## Hf2ZrNbO8 in #25, +1.5% uniaxial strain along [100]
PBE results
longest distance from Nb to its first shell of neighbours: 2.064 Å
mean transverse strain: -0.478 %

## rock-salt zinc oxide in #225
r2SCAN+D3(BJ) results
energy relative to the zinc blende structure: 84.78 meV/atom

## Cs2Pb2Cl3Br3 in #115, at 2 GPa
PBEsol results
calculated band gap: 1.28 eV
measured: CsPbBr1.5Cl1.5 (alloy, Pnma) at ambient pressure: band gap 2.6 eV (diffuse reflectance)

## InGaAl2O6 in #8, +4.5% biaxial strain in the (100) plane, other dimensions held
MACE-MPA-0 (machine-learned potential) results
energy relative to the unstrained cell: 49.32 meV/atom
mean in-plane stress, positive in tension: 14.01 GPa

## HfTi5C3N3 in Cm, +2.4% biaxial strain in the (100) plane
GFN1-xTB (tight binding) results
volume: 10.1 Å³/atom

## Ti12In2TlSn in #187, +2.25% uniaxial strain along [0001], other dimensions held
PBEsol results
density of states within about 0.4 eV of the Fermi level: 1.245 states/eV per atom
energy relative to the unstrained cell: 6.193 meV/atom
uniaxial stress, positive in tension: 4.847 GPa

## ordered Sn0.25Ge0.75 in #160, +1% uniaxial strain along [0001]
GFN1-xTB (tight binding) results
energy relative to the unstrained cell: 0.755 meV/atom
uniaxial stress, positive in tension: 0.829 GPa

## Ba3SrTa2O9 in #164, +1.6% biaxial strain in the (11-20) plane
PBEsol results
remark: doubtful
hole mass (harmonic mean over directions): 1.790 m_e

## Pb3C2Ge in #186
LDA results
volume: 20.8 Å³/atom

## rutile TaO2 in P42/mnm, +2.25% shear strain between [001] and [100]
r2SCAN results
density of states within about 0.2 eV of the Fermi level: 0.373 states/eV per atom

## PbSnO2 in P4mm
rev-vdW-DF2 results
lattice constant a: 3.921 Å
lattice constant c: 4.935 Å
density: 7.833 g/cm³
mean distance to the nearest neighbour: 2.259 Å

## LiAsF6 in R-3
PBEsol results
remark: doubtful
volume: 12.3 Å³/atom